## MgZnSSe in Pm, I substituting for Se (site 4 of 4), 1 in 8
r2SCAN meta-GGA results
theoretical widest gap near the Fermi level: 1.290 eV
theoretical gap between filled and empty levels: 0.000 eV

## double perovskite lanthanum zinc titanate, Se replacing O (Se_O) (site 3 of 3), 1/24 substitution
PBEsol+U results
theoretical widest gap near the Fermi level: 3.103 eV
theoretical gap between filled and empty levels: 3.103 eV
experiment: undoped La2ZnTiO6 (P21/c): band gap = 3.9 eV (powder, diffuse reflectance)

## ZrSn3S5Se3 in P3m1, Te substituting for S (site 3 of 5), 1 in 15
LC-ωPBE results
theoretical widest gap near the Fermi level: 6.145 eV
theoretical gap between filled and empty levels: 6.145 eV

## Ba3Hf2ZrO9 in P-3m1, Bi replacing Hf (Bi_Hf), 1/6 substitution
HSE06 hybrid DFT results
theoretical widest gap near the Fermi level: 1.997 eV
theoretical gap between filled and empty levels: 1.304 eV
net spin moment of the cell: 1 μB
largest spin moment on one atom: 0.193 μB

## Li2TlAsS4 in I-42m
r²SCAN+SOC results
theoretical widest gap near the Fermi level: 1.632 eV
theoretical gap between filled and empty levels: 1.632 eV

## K4CdBi2 in R-3m
DFT-LDA results
theoretical widest gap near the Fermi level: 0.338 eV
theoretical gap between filled and empty levels: 0.338 eV

## Ca6ZrSe8 in Fm-3m, neutral vacancy on the Ca sublattice (V_Ca), calculated in a cell of 30 atoms
DFT-LDA results
theoretical widest gap near the Fermi level: 1.525 eV
theoretical gap between filled and empty levels: 0.000 eV

## Li4TeO5 in P-1
HISS results
theoretical widest gap near the Fermi level: 6.072 eV
theoretical gap between filled and empty levels: 6.072 eV

## kyanite (Al2SiO5) in P-1
optB88-vdW results
theoretical widest gap near the Fermi level: 5.928 eV
theoretical gap between filled and empty levels: 5.928 eV
experiment: band gap = 9.4 eV (kyanite, 300 K, normal-incidence specular reflectance)

## MgZnSe2 in Cm, under +0.8% of biaxial strain in the (10-10) plane ({211} on the underlying cubic axes)
HISS+SOC results
theoretical widest gap near the Fermi level: 3.012 eV
theoretical gap between filled and empty levels: 3.012 eV

## AcScO3 in Imma
HSE06 hybrid DFT results
theoretical widest gap near the Fermi level: 5.771 eV
theoretical gap between filled and empty levels: 5.771 eV

## LiOsCl6 in C2/m
HSE06 hybrid DFT results
theoretical widest gap near the Fermi level: 1.916 eV
theoretical gap between filled and empty levels: 1.916 eV
largest spin moment on one atom: 1.886 μB

## Mo2SSe2Te in P-6m2
HSE06 hybrid DFT results
theoretical widest gap near the Fermi level: 0.573 eV
theoretical gap between filled and empty levels: 0.573 eV

## In4GaBAs6 in P1, neutral vacancy on the In sublattice (V_In) (site 2 of 4), calculated in a cell of 36 atoms
HSE06 hybrid DFT results
theoretical widest gap near the Fermi level: 0.234 eV
theoretical gap between filled and empty levels: 0.000 eV

## K2Li3Br5 in C2/m
DD-RSH-CAM results
theoretical widest gap near the Fermi level: 7.641 eV
theoretical gap between filled and empty levels: 7.641 eV

## Mg3Zn4Se7 in R3m, Al replacing Zn (Al_Zn) (site 3 of 4), 25% Al-doped
HSE06 hybrid DFT results
remark: doubtful: the k-mesh, or the interpolation on it, may be too coarse
theoretical widest gap near the Fermi level: 1.879 eV

## ilmenite-type zinc metasilicate, B replacing Si (B_Si), 1/8 substitution
mBJ results
theoretical widest gap near the Fermi level: 4.870 eV
theoretical gap between filled and empty levels: 0.000 eV

## Ag2In2S3Se in C2
AM05 results
theoretical widest gap near the Fermi level: 0.358 eV
theoretical gap between filled and empty levels: 0.358 eV

## zirconium monosulfide in I41md
GW (G₀W₀@HSE06) results
remark: doubtful
theoretical widest gap near the Fermi level: 0.346 eV
theoretical gap between filled and empty levels: 0.346 eV
experiment: ZrS (NaCl type, Fm-3m): band gap = 0 eV (a metal, no gap)

## scandium vanadate in Cmcm, Nb replacing vanadium (Nb_V), 1/6 substitution
HISS+SOC results
theoretical widest gap near the Fermi level: 5.656 eV
theoretical gap between filled and empty levels: 5.656 eV
experiment: undoped ScVO4 (I41/amd): optical gap = 3.49 eV (77 K, lowest band of the luminescence excitation spectrum)

## In2Al2AsSb3 in P-4m2, neutral As-on-Sb antisite (As_Sb) (next to 4 In), calculated in a cell of 32 atoms
HSE06 hybrid DFT results
theoretical widest gap near the Fermi level: 0.708 eV
theoretical gap between filled and empty levels: 0.708 eV

## Mg2Zn5S7 in R3m
vdW-DF3-opt2 results
theoretical widest gap near the Fermi level: 2.122 eV
theoretical gap between filled and empty levels: 2.122 eV

## Sb2S2Se in C2/m, neutral vacancy on the Sb sublattice (V_Sb) (3-fold site), calculated in a cell of 30 atoms
HSE06+D3(BJ) results
theoretical widest gap near the Fermi level: 1.369 eV
theoretical gap between filled and empty levels: 0.000 eV
experiment: Sb2S2Se (alloy, Pnma): band gap = 1.42 eV (film, optical transmission)

## Ca5CoO6 in C2/m, neutral Ca self-interstitial (Ca_i), calculated in a cell of 36 atoms
HISS results
remark: doubtful
theoretical widest gap near the Fermi level: 3.702 eV